DFT results

Mg₂Pd₂H [Cmce] by r²SCAN → mean atomic volume 13 Å³ per atom
ZrNiCu₂ [Cm] by r²SCAN → mean atomic volume 14 Å³ per atom
Cd2Zn3O5 [C2] by r²SCAN → mean atomic volume 13 Å³ per atom
Cu15Fe3Sc15GaAlTiO38N [P3] by r2SCAN+U → mean atomic volume 12 Å³ per atom
Sr2VO4F [C2/m] by r²SCAN → mean atomic volume 15 Å³ per atom
InSnTe [R-3m] by r2SCAN+rVV10 → mean atomic volume 36 Å³ per atom
TiCrGe [P6̄2m] by PBEsol → mean atomic volume 14 Å³ per atom
BaMn₃Se₄ [P3₁21] by r²SCAN → mean atomic volume 30 Å³ per atom
Fe₄GeO₈ [P6₃mc] by r²SCAN → mean atomic volume 11 Å³ per atom
LiV3Te4 [P63/mmc] by r2SCAN+rVV10 → mean atomic volume 22 Å³ per atom
CaMn3O4 [Pmn21] by r²SCAN → mean atomic volume 14 Å³ per atom
PtAgC [P3̄] by r²SCAN → mean atomic volume 13 Å³ per atom
FeBi [P1̄] by r2SCAN+rVV10 → mean atomic volume 24 Å³ per atom
Ti₃VRu₄Os₄Ge₄ [P4̄3m] by PBEsol → mean atomic volume 14 Å³ per atom
low-temperature Mn₄Al₁₁ by r²SCAN → mean atomic volume 14 Å³ per atom; vs expt.: volume = 14.45 Å³/atom (diffraction)
ScZn2Ga [Cmc21] by r²SCAN → mean atomic volume 17 Å³ per atom